Simulation summary

When rock-salt KBr in Fm-3m, #225 is calculated with SCAN, the me* is 0.39 m0. In the lab, it shows an electron mass of 0.71 m_e (rock salt, polaron mass).

We ran PET-OMAD-S (machine-learned potential) on AuSn3 in Fm-3m, #225 (remark: without LO-TO splitting) and found that its highest optical phonon frequency at Γ is 102 cm⁻¹.

We ran PBE0 on SiHfO4 in Cmmm and found that its computed band-gap energy is 4.27 eV. When SiHfO4 (amorphous) is measured, the band gap is 6.0 eV.

When MnS2 in Fd-3m, #227 (no spin) is calculated with r2SCAN+rVV10 (remark: doubtful: it includes the strain energy of another functional's geometry), the E − EFM (FM-initialized reference) is 1687 meV per Mn atom.

When γ-Mg2GeO4 is calculated with HSE06@PBE, the computed minimum direct band gap is 5.136 eV. When Mg2GeO4 (spinel, Fd-3m) is measured, the optical gap is 5.1 eV (film, spectroscopic ellipsometry).

When SnPbSe2 in R-3m, #166 (-2.4% biaxial strain in the (10-10) plane) is calculated with PBE (remark: without LO-TO splitting), the highest optical phonon frequency at Γ is 142 cm⁻¹.

We ran PBEsol on WZ AlAs (+2.4% biaxial strain in the (10-10) plane) and found that its energy difference ΔE with respect to the unstrained lattice is 11.95 meV atom⁻¹ and its avg. in-plane stress (+ = tension) is 3.359 GPa.

When RbAu in Pm-3m, #221 (on the lattice of CsAu) is calculated with PBE, the bulk modulus B0 is 7 GPa.

When Cu2InAlO4 in C2/m, #12 (+1% uniaxial strain along [100]) is calculated with PBE, the computed band-gap energy is 0.96 eV.

When Li8S3O in Pm-3m (+0.75% biaxial strain in the (001) plane) is calculated with PBEsol+D3(BJ), the volume is 13.0 Å3/atom.

We ran PBEsol on ordered Sc0.625Al0.375N in R-3m, #166 (-4.5% uniaxial strain along [1-100]) and found that its volume is 9.8 Å3/atom.

We ran r²SCAN on Hf2Ni3Si4 in Cmce, #64 and found that its density of states within about 0.4 eV of the Fermi energy is 0.363 states/eV per atom.

When W2MoO9 in Cmmm, #65 (+2% biaxial strain in the (001) plane) is calculated with PBE, the computed band-gap energy is 0.18 eV.

When SnSi2CGe2 in P3m1, #156 (+1% biaxial strain in the (0001) plane) is calculated with PBEsol, the volume is 19.7 Å3/atom.

When Sn2GeSeTe2 in P-3m1, #164 (+1.6% biaxial strain in the (0001) plane) is calculated with PBE, the avg. in-plane stress (+ = tension) is 0.965 GPa.

When ScAl5N6 in R3, #146 is calculated with LDA, the computed band-gap energy is 3.74 eV.

When Sc2InAl2N5 in Immm is calculated with SevenNet-l3i5 (machine-learned potential), the min. optical phonon freq. at Γ (imag. as negative) is -174.1 cm⁻¹.

We ran PBEsol on ordered Si0.5Ge0.5 in R-3m, #166 (+2% uniaxial strain along [11-20], other dimensions held) and found that its energy difference ΔE with respect to the unstrained lattice is 4.171 meV atom⁻¹ and its uniaxial stress (tension positive) is 3.096 GPa.

We ran PET-OMat-S+D3(BJ) (machine-learned potential) on ordered Ta0.5Nb0.5P in Imm2, #44 (Imm2 order with 33% unlike pairs) and found that its volume is 15.5 Å3/atom.

When CsRbIn2BrCl5 in Imm2, #44 is calculated with HSE06@PBE, the computed band-gap energy is 1.68 eV.

When WAsI in P-6m2 is calculated with r²SCAN, the density of states within about 0.2 eV of the Fermi energy is 0.789 states/eV per atom.

We ran r²SCAN on CdMn3Se4 in P3m1 and found that its me* is 0.11 m0.

We ran GW (G0W0 from PBE) on B1 MgSe (+1.5% uniaxial strain along [110], other dimensions held) and found that its computed band-gap energy is 2.69 eV. In the lab, unstrained MgSe (zinc blende, F-43m) shows a band gap of 4.05 eV (300 K).

When SnSi2O6 in C2 (+1.2% biaxial strain in the (100) plane) is calculated with SevenNet-l3i5 (machine-learned potential), the volume is 15.0 Å3/atom.

When CdSn2SSe2 in P3m1, #156 is calculated with PBEsol (remark: without LO-TO splitting), the highest optical phonon frequency at Γ is 198 cm⁻¹.

When HfNb2N3 in I4/mmm, #139 is calculated with r2SCAN+SOC, the density of states within about 0.2 eV of the Fermi energy is 0.313 states/eV per atom.

We ran PBE on LuFe9Ge2 in I41/amd and found that its net magnetic moment μ is 1.55 Bohr magnetons per atom.

When 4H-Au in P63/mmc, #194 (+1.5% uniaxial strain along [0001], other dimensions held) is calculated with PBEsol (remark: doubtful: the k-mesh, or the interpolation on it, may be too coarse), the density of states within about 0.2 eV of the Fermi energy is 0.297 states/eV per atom.

When In7GaZrSe7 in P3m1, #156 is calculated with rev-vdW-DF2, the computed band-gap energy is 0.00 eV.

When FeCo3PtNi3 in P-4m2 (+0.8% uniaxial strain along [001]) is calculated with MACE-MPA-0 (machine-learned potential), the volume is 11.8 Å3/atom.

We ran MACE-MPA-0 (machine-learned potential) on KLaRu2O6 in P4/mmm (+3.6% shear strain between [110] and [001]) and found that its energy difference ΔE with respect to the unstrained lattice is 3.170 meV atom⁻¹ and its τ is 2.207 GPa.

When hcp Sc in P63/mmc, #194 is calculated with r²SCAN, the stiffness matrix element C33 is 98.08 GPa, the stiffness matrix element C44 is 26.95 GPa, the Poisson's ratio (Hill) is 0.277, the polycrystalline P-wave velocity is 5.618 km s⁻¹, the isotropic aggregate VS is 3.122 km s⁻¹ and the θD from elastic constants is 354.6 K. Measurements on it find a C33 of 106.9 GPa (hcp, single crystal, 298 K), a C44 of 27.7 GPa (single crystal), a Poisson's ratio of 0.279 (polycrystal, 295 K), a longitudinal speed of sound of 5.57 km/s, a transverse speed of sound of 3.07 km/s (polycrystal, transducer transit time) and a Debye temperature of 360 K (calorimetric, low-temperature limit).